Calculated properties

- Al$_{2}$AsB$_{2}$PSb$_{2}$ (R3m, no. 160): PBEsol formation energy 0.00 eV/atom
- ordered Ta$_{1.5}$Nb$_{0.5}$O$_{5}$ (Pm, no. 6): LAK (remark: doubtful: it includes the strain energy of another functional's geometry) formation energy -3.02 eV/atom
- ordered InSb$_{0.75}$As$_{0.25}$ (I-42m, no. 121): PET-MAD-S 1.6 (machine-learned potential) formation energy -0.03 eV/atom
- ordered PtGe$_{0.5}$Si$_{0.5}$ (Pm, no. 6): LDA (remark: doubtful: it includes the strain energy of another functional's geometry) formation energy -0.60 eV/atom
- CHfW (P3m1, no. 156): PBE formation energy -0.45 eV/atom
- CrI$_{6}$Ti (R3, no. 146): PBE+D3(BJ) formation energy -0.93 eV/atom
- FMgNZn (P-6m2, no. 187): PBEsol formation energy -1.31 eV/atom
- As$_{2}$In$_{6}$PSb$_{3}$ (P3m1, no. 156): LDA formation energy -0.12 eV/atom
- ordered PTa$_{0.5}$Nb$_{0.5}$O$_{4}$ (Immm, no. 71): RPBE (remark: doubtful: it includes the strain energy of another functional's geometry) formation energy -1.69 eV/atom
- half-Heusler GePtTi: LDA (remark: doubtful: it includes the strain energy of another functional's geometry) formation energy -0.90 eV/atom
- t-hafnium(IV) oxide: r²SCAN (remark: doubtful: it includes the strain energy of another functional's geometry) formation energy -3.75 eV/atom [measured: HfO2 (monoclinic, P21/c): formation enthalpy = -1144.7 kJ/mol, or -3.9547 eV/atom (298 K)]
- ordered Sn$_{0.4}$Ge$_{0.6}$ (Cm, no. 8): PBE+D3 (remark: doubtful: it includes the strain energy of another functional's geometry) formation energy 0.06 eV/atom
- InGa3AlP5 (R3m): PET-OMat-S (machine-learned potential) formation energy -0.40 eV/atom
- β-indium(II) selenide (P6$_{3}$/mmc, no. 194): PBE+D3(BJ) formation energy -0.48 eV/atom [measured: InSe (R3m): formation enthalpy = -118 kJ/mol (at 298 K)]
- GaNbSi$_{2}$ (P2$_{1}$, no. 4): MACE-MPA-0 (machine-learned potential) formation energy -0.16 eV/atom
- Nb$_{2}$O$_{8}$TiV (C222, no. 21): PBEsol formation energy -2.74 eV/atom